Simulation summary

- O3SiSr (Pm-3m, no. 221), biaxial ε∥ = -1%, (001) plane: PET-OMAD-S (machine-learned potential) V/N 9.6 Å^3/atom; vs lab value: unstrained O3SiSr (C2/c): volume = 14.92 Å³/atom (293 K, diffraction)
- hafnium niobium phosphide HfNb2P (Cmcm, no. 63), 10 GPa: BEEF-vdW DOS within ~0.2 eV of EF 0.464 states/eV per atom